[LDA] rutile TiO2 with 1 La for Ti and 1 V for Ti in 8 formula units, lowest arrangement found, stress-free, space group P1, the ideal rutile cell's axes a ≤ b (remark: not checked against measurements; the rutile cell is partly reconstructed): unit-cell dimension a = 4.781 Å, lattice parameter b = 4.801 Å, lattice parameter c = 3.051 Å, unit-cell volume per formula unit (V/Z) = 34.69 Å³, max. cell-angle deviation from 90° = 7.8 deg
[r²SCAN] La,Al-codoped polar orthorhombic (Pca2_1) Hf₀.₅Zr₀.₅O₂ with La on 6.25% and Al on 6.25% of the cation sites and compensating vacancies on 3.12% of the O sites, fully relaxed, single Hf₁₄Zr₁₄La₂Al₂O₆₂ SQS (remark: not checked against measurements; the polar phase is strongly distorted): a-axis length = 5.278 Å, lattice constant b = 5.075 Å, lattice constant c = 5.116 Å
[PBEsol] Ti-doped polar orthorhombic ZrO₂ (Pca2₁) with Ti on 12.5% of cation sites, (111) thin film under +2% biaxial strain, one quasirandom Zr₂₈Ti₄O₆₄ supercell (remark: not checked against measurements): a-axis length = 5.316 Å, lattice constant b = 5.038 Å, lattice constant c = 5.069 Å
[PBEsol] Pb-doped rutile TiO₂ with 1 Pb replacing Ti and 2 interstitial H per 8 formula units, lowest in energy of the arrangements tried, relaxed to σij = 0, Cm space group, indexed on the ideal rutile cell with a ≤ b (remark: not checked against measurements): unit-cell dimension a = 4.856 Å, lattice parameter b = 5.089 Å, lattice parameter c = 2.986 Å, unit-cell volume per formula unit (V/Z) = 36.37 Å³, max. cell-angle deviation from 90° = 9.7 deg
[r²SCAN] polar orthorhombic (Pca21) Hf0.5Zr0.5O2 with Sc on 3.12% of the cation sites and P on 3.12% of the cation sites, stress-free, one quasi-random Hf15Zr15ScPO64 cell (remark: not checked against measurements): a-axis length = 5.277 Å, lattice constant b = 5.049 Å, lattice constant c = 5.085 Å
[PBEsol] La,Ge-codoped polar orthorhombic (Pca2_1) ZrO₂ with La on 6.25% and Ge on 3.12% of the cation sites and compensating vacancies on 1.56% of the O sites, fully relaxed, single Zr₂₉La₂GeO₆₃ SQS (remark: not checked against measurements): a-axis length = 5.266 Å, lattice constant b = 5.093 Å, lattice constant c = 5.122 Å
[r²SCAN] random substitutional Cu₀.₅Pd₀.₅ alloy with the fcc structure: cell parameter a = 3.763 Å, mean nearest-neighbour Cu-Cu distance = 2.628 Å, average Cu-Pd bond length = 2.652 Å, mean nearest-neighbour Pd-Pd distance = 2.717 Å
[r²SCAN] Ca₃Ir₄Si₄ [I4̄3m]: unit cell dimension a = 7.422 Å [measured: a = 7.417 Å (diffraction)]
[r²SCAN] SrPt₂Cd₄ [P4₂/mnm]: unit cell dimension a = 8.315 Å, lattice parameter c = 4.447 Å [measured: a = 8.235, c = 4.482 Å (293 K, diffraction)]
[PBEsol] perovskite polymorph of SrHfO₃, film orientation: (111), biaxial strain: +2%, SG: P21/c, axes: pseudocubic, a ≤ b ≤ c (remark: not checked against measurements): unit-cell dimension a = 4.102 Å, lattice parameter b = 4.102 Å, lattice parameter c = 4.109 Å, unit-cell volume per formula unit (V/Z) = 69.09 Å³, mean octahedron–anion–octahedron bond angle = 157.2 deg, max. cell-angle deviation from 90° = 1.4 deg
[r2SCAN+rVV10] polar orthorhombic (Pca21) HfO₂ with Sc on 3.12% of the cation sites and Ta on 3.12% of the cation sites, fully relaxed, single Hf₃₀ScTaO₆₄ SQS (remark: not checked against measurements): a-axis length = 5.227 Å, lattice constant b = 5.013 Å, lattice constant c = 5.039 Å
[PBEsol] zirconium-doped, cation-deficient Al₀.₇₅Sc₀.₂₅N, hexagonal BN-like polymorph with planarity enforced, 18.8% dopant and 6.25% compensating vacancies on cation sites, fully relaxed, single Al₂₄Sc₁₂Zr₉N₄₈ SQS (remark: not checked against measurements): a-axis length = 3.497 Å, lattice constant c = 4.391 Å